Simulation summary

Cl6 K1 Nb1 [P2₁] by PBE+D3(BJ) => calculated band gap 2.2 eV
Hf1 N2 Ti1 [C2/m], biaxially strained by +1.6% in the (001) plane by r2SCAN+rVV10 => calculated band gap 0.0 eV
Br3 Cl1 Na4 [Pm3̄m], +2% biaxial (001) strain at constant perpendicular cell length by DFT-r2SCAN => calculated band gap 5.1 eV
O2 Ti1 [P3₁21], biaxially strained by +3.6% in the (0001) plane by GLLB-SC => calculated band gap 5.7 eV; vs experiment: unstrained O2 Ti1 (tetragonal): band gap = 3.1 eV
Al2 La1 O6 Y1 [R32] by DFT-PBE => calculated band gap 4.6 eV
Al1 B1 N1 Sb1 [P6̄m2] by PBEsol+D3 => calculated band gap 0.0 eV
Ca1 O3 Ti1 [Pm3̄m], fixed PbTiO₃ cell by PBEsol0 => calculated band gap 3.9 eV; vs experiment: unstrained Ca1 O3 Ti1 (orthorhombic perovskite, Pnma): band gap = 3.5 eV
Cl1 P1 Zn2 [P3m1] by PBE0 => calculated band gap 1.0 eV